When HfZrCo2Zn2 (Amm2) is calculated with rMS-RPBEl, the DOS near EF (about ±0.2 eV) is 0.550 states/eV per atom.
When rhombohedral KNbO3 (R3m) is calculated with vdW-DF-cx, the theoretical energy band gap is 2.0 eV.
When LiGa2PSe2 (I-4m2) is calculated with PET-OMAD-S (machine-learned potential), the cell volume per atom is 22 Å^3/atom.
When Cd4STe3 (P-43m) (same cell size and shape as Hg4STe3) is calculated with r2SCAN meta-GGA, the average distance from each atom to its closest neighbor is 2.700 Å and the mean distance d_avg of the 4 nearest atoms from the Cd site is 2.784 Å.
We ran r2SCAN meta-GGA on In4Ga2N3As3 (P3m1) (+1.5% biaxial strain in the (0001) plane) and found that its lattice constant a is 3.850 Å, its c is 18.99 Å, its ρ is 5.895 g cm⁻³, its average distance from each atom to its closest neighbor is 2.270 Å, its shortest As nearest-neighbour distance is 2.393 Å and its longest As–X distance (X = first-shell neighbor) is 2.669 Å.
When HfSnPt2Te8 (C2/m) is calculated with HSE06 hybrid DFT, the theoretical energy band gap is 0.0 eV.
We ran DFT (PBEsol) on Ge3Si2C (Cm) ((001) biaxial strain, ε = -2%) and found that its DOS near EF (about ±0.2 eV) is 0.127 states/eV per atom, its total energy per atom referenced to zero strain is 9.013 meV/atom and its mean in-plane stress σ∥ (positive = tensile) is -3.948 GPa.
We ran HSE06 hybrid DFT on Rb3RhH6 (Fm-3m) and found that its lattice constant a is 8.724 Å, its ρ is 3.654 g cm⁻³, its average distance from each atom to its closest neighbor is 2.061 Å, its shortest Rh nearest-neighbour distance is 1.665 Å and its longest Rh–X distance (X = first-shell neighbor) is 1.665 Å.
When CsRbNbCl4Br2 (I-4m2) is calculated with r2SCAN meta-GGA, the DOS near EF (about ±0.2 eV) is 1.211 states/eV per atom.
When V2RhPt (Cmmm) is calculated with HSE06 hybrid DFT (remark: doubtful: it includes the strain energy of another functional's geometry), the enthalpy of formation is -0.6 eV atom⁻¹.
We ran DFT-LDA on Ag2ReF6 (P-3m1) and found that its largest on-site spin moment is 2.403 Bohr magnetons.
We ran HISS on C10H12N4O5Te (P1) (remark: doubtful) and found that its me* is 3.00 mₑ.
We ran DFT (PBEsol) on KAu2P (I-42d) ((001) biaxial strain, ε = -0.75%) and found that its theoretical smallest valence-to-conduction band gap at the same k-point is 0.563 eV.
We ran HSE06+D3(BJ) on α-O ((100) biaxial strain, ε = -3%) and found that its me* is 1.85 mₑ.
We ran HSE03 on Rh3GaGe2 (P6/mmm) and found that its theoretical energy band gap is 0.0 eV.
Experimentally, Cs2NpBr6 (Fm-3m) has a formation enthalpy of -1682 kJ/mol (298.15 K, selected value of the NEA critical review). When Cs2NpBr6 (Fm-3m) is calculated with r2SCAN meta-GGA (remark: doubtful: the cell isn't fully relaxed), the enthalpy of formation is -2.0 eV atom⁻¹.
When SrEuAu4Sn4 (P4mm) is calculated with DFT (PBEsol), the ρ is 10.32 g cm⁻³, the average distance from each atom to its closest neighbor is 2.854 Å, the lattice constant a is 4.609 Å, the c is 11.38 Å and the mean distance d_avg of the 17 nearest atoms from the Eu site is 3.613 Å.
We ran rev-vdW-DF2 on TaW3Se8 (Pmm2) ((010) biaxial strain, ε = -1.6%) (remark: doubtful: the average over energy may be far from the value at the Fermi level itself, and can even change the other way) and found that its DOS near EF (about ±0.4 eV) is 0.329 states/eV per atom.
When FeGaIn (Pmmm) (spins alternating (001) planes) is calculated with r2SCAN meta-GGA (remark: doubtful: it includes the strain energy of another functional's geometry), the ΔE relative to the FM-initialized calculation is -50.45 meV per Fe atom.
When Co2CuSi2 (R3m) is calculated with PET-OMat-S (machine-learned potential), the isotropic shear modulus μ (Hill approximation) is 46.20 GPa, the Young's modulus (Voigt–Reuss–Hill average) is 127.3 GPa, the c11 is 336.1 GPa, the c12 is 184.4 GPa, the c13 is 92.50 GPa and the c33 is 224.8 GPa.
When Gd2Mn2O7 (C2/m) (uniaxial [100] strain of -3.6%) is calculated with r2SCAN meta-GGA, the magnetization M is 1.8 Bohr magnetons per atom.
When FePd8Cu2 (C2/m) is calculated with EAM (force field) (remark: without LO-TO splitting), the top zone-centre optical mode is 215 1/cm.
We ran DFT (PBEsol) on Mg2HgCdTe4 (P3m1) and found that its cell volume per atom is 34 Å^3/atom.
We ran DFT (PBEsol) on MgC2 (P42/mnm) ((001) biaxial strain, ε = -0.8%) and found that its onset energy of strong light absorption (abs. coeff. 10/μm) is 4.505 eV, its spectral reflectance at 589 nm is 15.90 %, its refractive index at a wavelength of 589 nm is 2.326, its k at 589 nm is 0.000, its refractive index at a wavelength of 193 nm is 1.709 and its k at 193 nm is 2.068.
We ran EAM (force field) on Co2NiPd (P4/nmm) and found that its c44 is 100.6 GPa, its Poisson's ratio (Voigt–Reuss–Hill average) is 0.351, its longitudinal wave speed cL in a polycrystal is 5.115 km/s, its transverse elastic wave velocity in the polycrystal is 2.450 km/s and its Debye temperature from elastic wave velocities is 357.5 K.
When Hf3Sc3CoSb2 (P-62m) is calculated with rSCAN, the cell volume per atom is 21 Å^3/atom.
When WNi4Al3 (I4/mmm) (+1% uniaxial strain along [001]) is calculated with HSE06 hybrid DFT, the DOS near EF (about ±0.2 eV) is 0.350 states/eV per atom.
When Ag5Cu3 (I4mm) is calculated with MS0, the DOS near EF (about ±0.2 eV) is 0.252 states/eV per atom.
When Ta2Nb2SiC2 (R3m) ((0001) biaxial strain, ε = +2.4%) is calculated with r2SCAN meta-GGA, the lattice constant a is 3.190 Å, the c is 34.01 Å, the ρ is 9.968 g cm⁻³, the average distance from each atom to its closest neighbor is 2.271 Å, the shortest C nearest-neighbour distance is 2.185 Å and the longest C–X distance (X = first-shell neighbor) is 2.222 Å.
Experimentally, AgGaO2 (Pna21) has a volume of 13.59 Å³/atom (293 K, diffraction). We ran HSE06 hybrid DFT on α-AgGaO2 (R-3m) and found that its cell volume per atom is 12 Å^3/atom.
We ran LDA+U on ZnCoO2 (Pmmm) and found that its direction-averaged hole mass mh (harmonic mean) is 1.450 mₑ and its largest on-site spin moment is 2.604 Bohr magnetons.
We ran SevenNet-l3i5 (machine-learned potential) on V2MoGe2 (P4/mbm) (remark: doubtful: it relaxed to a cell whose proportions differ from the given one's by over 8%) and found that its cell volume per atom is 15 Å^3/atom.